formula  space group  case  functional  remark  result  experimental value
NaCl  P6_3mc  on the lattice of AgCl  PET-OMat-S (machine-learned potential)  -  lowest optical phonon at the zone centre (negative if imaginary) 35.06 cm⁻¹  -
SnZnCu2S4  I-42m  +0.5% uniaxial strain along [001]  GGA-PBE  -  lattice constant a 5.454 Å; lattice constant c 11.01 Å; density 4.455 g/cm³; mean distance to the nearest neighbour 2.344 Å; shortest distance from Zn to its first shell of neighbours 2.377 Å; longest distance from Zn to its first shell of neighbours 2.377 Å  unstrained SnZnCu2S4 (I-42m): a = 5.433, c = 10.837 Å (powder X-ray diffraction); unstrained SnZnCu2S4 (kesterite, I-42m): density 4.54 g/cm³ (powder, measured density, not X-ray, direct density measurement)
Nb4TaZrN6  P3m1  at 10 GPa  LDA  -  density of states within about 0.4 eV of the Fermi level 0.431 states/eV per atom  -
ordered W0.5Mo0.5N  Imm2  +2% uniaxial strain along [100]  GGA-PBE  -  density of states within about 0.2 eV of the Fermi level 0.545 states/eV per atom; mean Fermi velocity 5.618 10⁵ m/s; energy relative to the unstrained cell 6.390 meV/atom; uniaxial stress, positive in tension 9.899 GPa  -
LiPtGa2  Fm-3m  -  PET-MAD-S 1.6 (machine-learned potential)  -  volume 14 Å³ per atom  volume 13.87 Å³/atom (diffraction)
InB5As2Sb4  P3m1  -  GGA-PBEsol  -  density of states within about 0.4 eV of the Fermi level 0.127 states/eV per atom  -
Sc2CO  P-6m2  -  SevenNet-0 (machine-learned potential)  without LO-TO splitting  highest zone-center phonon frequency 510 cm⁻¹  -
CdGe2SiS5  Cm  -  PET-OMat-S (machine-learned potential)  -  lowest optical phonon at the zone centre (negative if imaginary) -291.2 cm⁻¹  -
NiCo7Fe8  P4/mmm  +0.5% biaxial strain in the (001) plane  GGA-PBE  -  strain normal to the (001) plane -0.609 %  -
TiSiC2  R3m  -1.6% uniaxial strain along [0001]  GGA-PBEsol  -  volume 11 Å³ per atom  -
ordered Cd0.5Zn0.5S0.5Se0.5  R3m  -  GGA-PBEsol  without LO-TO splitting  highest zone-center phonon frequency 299 cm⁻¹  -
In4Ga3P2As5  R3m  -1.2% biaxial strain in the (0001) plane  GGA-PBE  -  volume 26 Å³ per atom  -
TiCsBr3  P6_3/mmc  +3% uniaxial strain along [1-100]  MACE-MPA-0 (machine-learned potential)  -  volume 35 Å³ per atom  unstrained TiCsBr3 (P63/mmc): volume 32.27 Å³/atom (diffraction)
Sc2TiSiO7  Cm  -3.6% biaxial strain in the (001) plane  GGA-PBE  -  theoretical band gap 4.0 eV  -
ordered In0.5Al0.5N  P3m1  -  HSE03  -  theoretical band gap 1.5 eV  In0.5Al0.5N (alloy, wurtzite, P63mc): optical gap 2.56 eV (film, sputtered on sapphire, degenerate n-type 10^20-10^21 cm-3, Burstein-Moss shifted)
ordered YSc0.5In0.5N2  Cm  -  GGA-PBEsol  -  formation energy -1.4 eV per atom  -